Computed values

compound & space group & system & method & result & measured \\
\hline
cubic Co4MoTi & F-43m & +1% uniaxial strain along [111] & PBEsol & electronic DOS in a window of about ±0.2 eV centered on the Fermi energy 1.754 states/eV per atom; elastic strain energy 1.209 meV per atom; axial stress under uniaxial loading (tensile positive) 3.677 GPa & - \\
Y3Ag4 & R-3 & - & LDA & electronic DOS in a window of about ±0.4 eV centered on the Fermi energy 0.748 states/eV per atom & - \\
monoclinic NbTa2Te6 & Cm & -0.75% biaxial strain in the (100) plane & rev-vdW-DF2 & theoretical band gap 0.00 eV & - \\
monoclinic V2Fe4O9 & P21/c & - & PBE+U & magnetic moment 0.00 μB per atom & - \\
hexagonal ordered GaTe0.5Se0.5 & P-6m2 & - & PBE+D3(BJ) & ΔH_f -0.41 eV per atom & - \\
Na2TaNbO6 & R3 & +2% biaxial strain in the (0001) plane, other dimensions held & AM05 & electron effective mass m* 0.74 m_e & - \\
cubic NiTbSb & F-43m & - & LDA & average volume per atom 20.0 Å^3/atom & volume 21.11 Å³/atom (diffraction) \\
monoclinic ordered Cd0.625Zn0.375S & Cm & - & MACE-MPA-0+D3(BJ) (machine-learned potential) & lowest zone-center optical phonon frequency (negative if imaginary) 32.82 cm-1 & - \\